DFT results

Q: What does an optimally tuned hybrid give for trigonal MgSi₄C₄O (P3m1, No. 156)?
A: The theoretical bandgap energy is 2.95 eV.

Task: estimate the DFT-HSE06 result for trigonal PtTh₂N₂ (P-3m1, No. 164).
Answer: theoretical bandgap energy 0.97 eV

Task: estimate the DFT-HSE06 result for TiGeF6 (P1).
Answer: theoretical bandgap energy 4.86 eV

Task: estimate the DFT-HSE06 result for rhombohedral NaPrTe₂ (R-3m, No. 166) (remark: 4f levels left out).
Answer: theoretical bandgap energy 1.71 eV

Task: estimate the DFT-HSE06 result for orthorhombic Pb₂ZnSi₂O₇ (Fddd, No. 70).
Answer: theoretical bandgap energy 4.47 eV

Task: estimate the DFT-HSE06 result for cubic Cs₄HfSeS₃ (P-43n, No. 218).
Answer: theoretical bandgap energy 4.01 eV

Q: What does DFT-HSE06 give for Bi2ZnTe2S2 (R-3m)?
A: The theoretical bandgap energy is 1.25 eV.

Task: estimate the DD-r2SCANH with spin-orbit coupling result for monoclinic LiSrAlN₂ (P2₁/c, No. 14).
Answer: theoretical bandgap energy 4.14 eV

Q: What does DFT-HSE06 give for orthorhombic MgZnAs₂ (Pca2₁, No. 29)?
A: The theoretical bandgap energy is 1.04 eV.

Task: estimate the DFT-r2SCAN result for CaTi2MoN4 (P63/mmc).
Answer: theoretical bandgap energy 0.00 eV

Task: estimate the DFT-r2SCAN result for monoclinic Ta₂VC₃ (C2/m, No. 12).
Answer: theoretical bandgap energy 0.00 eV

Q: What does r2SCANh give for monoclinic Zn₁₆PdSn₇O₃₂ (C2/m, No. 12)?
A: The theoretical bandgap energy is 2.60 eV.

Q: What does DFT-HSE06 give for Be4Sb2Te3 (I41/amd)?
A: The theoretical bandgap energy is 1.48 eV.

Task: estimate the DFT-HSE06 result for tetragonal Zn₂GeTe₄ (I-4, No. 82).
Answer: theoretical bandgap energy 0.96 eV

Q: What does GW (G₀W₀@r2SCAN) give for γ-LiBO₂?
A: The theoretical bandgap energy is 10.83 eV.
Experiment gives LiBO2 (P21/c) an optical gap of 7.56 eV (vacuum-UV transmission cutoff).

Q: What does DFT-HSE06 give for rhombohedral In₂O₃?
A: The theoretical bandgap energy is 2.74 eV.
Measurements on it find a band gap of 3.0 eV (corundum type, approximate).

Q: What does DFT-HSE06 give for triclinic MnGa₃Nb₁₁WO₃₆ (P1, No. 1)?
A: The theoretical bandgap energy is 3.11 eV.

Q: What does G0W0 with spin-orbit coupling give for tetragonal Li₃In₇P₈ (I-4m2, No. 119)?
A: The theoretical bandgap energy is 1.44 eV.

Task: estimate the DD-r2SCANH with spin-orbit coupling result for monoclinic CuCdAlTe₃ (Cm, No. 8).
Answer: theoretical bandgap energy 1.55 eV

Task: estimate the DFT-HSE06 result for Ba3HfO5 (P3121).
Answer: theoretical bandgap energy 4.93 eV

Task: estimate the DFT-r2SCAN result for GeSi38BC39As (P1).
Answer: theoretical bandgap energy 2.38 eV

Task: estimate the DFT-HSE06 result for cubic Cs₂NaTa₂As₄O₁₂Cl (Fd-3, No. 203).
Answer: theoretical bandgap energy 4.35 eV

Q: What does DFT-HSE06 give for rhombohedral Tl₂SrS₂ (R-3m, No. 166)?
A: The theoretical bandgap energy is 2.13 eV.

Task: estimate the G0W0 with spin-orbit coupling result for CdInGaGeN4 (I-4).
Answer: theoretical bandgap energy 1.72 eV

Task: estimate the DFT-r2SCAN result for TiTa4N5 (P63/mmc).
Answer: theoretical bandgap energy 0.00 eV

Task: estimate the DFT-HSE06 result for Li2NbPN4 (Pc).
Answer: theoretical bandgap energy 3.51 eV

Task: estimate the G0W0 with spin-orbit coupling result for beta′-As₂Te₃ (P2₁/m, No. 11).
Answer: theoretical bandgap energy 0.47 eV
Experiment gives As2Te3 (C2/m) a band gap of 1.0 eV (298 K).

Q: What does DFT-HSE06 give for monoclinic ZnTi₅Nb₆O₂₆ (P2/m, No. 10)?
A: The theoretical bandgap energy is 3.78 eV.

Task: estimate the DFT-HSE06 result for cubic Sr₃Te₂Br₂ (I2₁3, No. 199).
Answer: theoretical bandgap energy 3.33 eV

Q: What does r2SCANh give for tetragonal In₂SnTe (I-42d, No. 122)?
A: The theoretical bandgap energy is 0.45 eV.

Task: estimate the DFT-HSE06 result for rhombohedral Sr₂PbSnTe₄ (R-3m, No. 166).
Answer: theoretical bandgap energy 1.86 eV

Q: What does DFT-HSE06 give for hexagonal Al₄AsP₃ (P6₃mc, No. 186)?
A: The theoretical bandgap energy is 2.45 eV.